Calculated properties

KHgAs in P63/mmc | r2SCAN+rVV10 | volume: 29.0 Å³/atom [experiment: volume 29.24 Å³/atom (diffraction)]
scandium hafnium oxide Sc4Hf3O12 in P-1, No. 2 | r2SCAN meta-GGA | volume: 11.6 Å³/atom
MgTi(BO3)2 in R-3, No. 148 | r2SCAN meta-GGA | volume: 9.1 Å³/atom
intermetallic Ti6Ni7 in R-3m, No. 166 | r2SCAN meta-GGA | volume: 13.0 Å³/atom
barium titanium oxide Ba4Ti3O10 in I4/mmm, No. 139 | r2SCAN meta-GGA | volume: 13.8 Å³/atom
hafnium selenide Hf3Se2 in I4/mmm, No. 139 | vdW-DF-cx | volume: 20.5 Å³/atom
AgInTeS in I212121 | r2SCAN meta-GGA | volume: 28.9 Å³/atom
barium aluminum oxide BaAl4O7 in Pnma, No. 62 | r2SCAN meta-GGA | volume: 13.5 Å³/atom
Zn2SnSiP4 in I-4 | r2SCAN meta-GGA | volume: 20.7 Å³/atom
intermetallic Ba3HgTl in Cmcm, No. 63 | r2SCAN+rVV10 | volume: 41.8 Å³/atom
K2Sn3O7 in Pnma | r2SCAN meta-GGA | volume: 14.1 Å³/atom
cadmium arsenide CdAs2 in I4122, No. 98 | optB86b-vdW | volume: 25.2 Å³/atom
LiCu2AsS4 in I-42m, No. 121 | HSE06 hybrid DFT | volume: 19.1 Å³/atom
calcium gadolinium oxide CaGd4O7 in C2/m, No. 12 | r2SCAN meta-GGA | volume: 15.0 Å³/atom
Fe2Co3Ga in P-3m1 | r2SCAN meta-GGA | volume: 11.4 Å³/atom
calcium vanadium oxide Ca2V2O7 in P-1, No. 2 | r2SCAN+rVV10 | volume: 12.9 Å³/atom